tetragonal VNbO4 (P-421m, tetragonal) by vdW-DF (remark: doubtful: it includes the strain energy of another functional's geometry) => ΔHf -2.74 eV per atom
Sr2Ga2TaNbO10 (P-1) by SevenNet-0 (machine-learned potential) => ΔHf -2.66 eV per atom
trigonal Pt3Pd2Cu (P-3m1, trigonal) by DFT (r2SCAN) => ΔHf -0.09 eV per atom
tetragonal dialuminum trisulfide (I41md, tetragonal) by vdW-DF-cx (remark: doubtful: it includes the strain energy of another functional's geometry) => ΔHf -1.14 eV per atom; vs experiment: Al2S3 (P61): formation enthalpy = -172.9 kcal/mol (298 K, combustion microbomb calorimetry)
orthorhombic In2Ga2AsSb3 (Amm2, orthorhombic) by DFT-PBEsol => ΔHf -0.10 eV per atom
rhombohedral Ba3SiS2O3 (R3m, rhombohedral) by r²SCAN+D3(BJ) => ΔHf -2.67 eV per atom
monoclinic ordered Al0.75In0.25Se (Cm, monoclinic) by rev-vdW-DF2 => ΔHf -0.67 eV per atom
monoclinic Ca5MgS6 (C2/m, monoclinic) by DFT (r2SCAN) => ΔHf -2.33 eV per atom
cubic La2CrGa6 (Fm-3m, cubic) by DFT-PBEsol (remark: not the ground state) => ΔHf -0.52 eV per atom
monoclinic Ta2W3Mo2 (C2/m, monoclinic) by DFT-PBEsol => ΔHf -0.11 eV per atom
tetragonal ErAgTe2 (P-421m, tetragonal) by DFT (r2SCAN) => ΔHf -1.14 eV per atom
tetragonal LiAgAlGaS4 (I-4, tetragonal) by DFT-PBEsol => ΔHf -0.91 eV per atom
trigonal Mn3FeSe4F4 (P3m1, trigonal) by r²SCAN+rVV10 (remark: doubtful: it includes the strain energy of another functional's geometry) => ΔHf -1.46 eV per atom
trigonal TiCuAgF8 (P3m1, trigonal) by DFT (LDA) (remark: doubtful: it includes the strain energy of another functional's geometry) => ΔHf -2.28 eV per atom
CeRuAsO (P4/nmm) by DFT (LDA) (remark: doubtful: it includes the strain energy of another functional's geometry) => ΔHf -1.99 eV per atom
monoclinic GaAlSTe2 (Cc, monoclinic) by DFT (LDA) (remark: doubtful: it includes the strain energy of another functional's geometry) => ΔHf -0.50 eV per atom
rhombohedral Ir3Co4 (R-3m, rhombohedral) by DFT-PBEsol => ΔHf 0.09 eV per atom
TiRh3In2 (Cmmm) by BLYP (remark: doubtful: it includes the strain energy of another functional's geometry) => ΔHf -0.48 eV per atom
beta-molybdenum monoboride by DFT-PBEsol => ΔHf -0.56 eV per atom; vs experiment: MoB (I41/amd): formation enthalpy = -104 kJ/mol (at 298 K)
monoclinic La3Rh4Ga2 (C2/m, monoclinic) by PET-OMat-S (machine-learned potential) => ΔHf -0.77 eV per atom
tetragonal VRh8 (I4/mmm, tetragonal) by optB86b-vdW (remark: doubtful: it includes the strain energy of another functional's geometry) => ΔHf -0.18 eV per atom
monoclinic ZnCdGe2P2As2 (C2, monoclinic) by DFT-PBEsol => ΔHf -0.11 eV per atom
LaAgSeTe (R-3m) by DFT-PBEsol => ΔHf -1.16 eV per atom
hexagonal MgAg3 (P63/mmc, hexagonal) by BEEF-vdW (remark: doubtful: it includes the strain energy of another functional's geometry) => ΔHf -0.12 eV per atom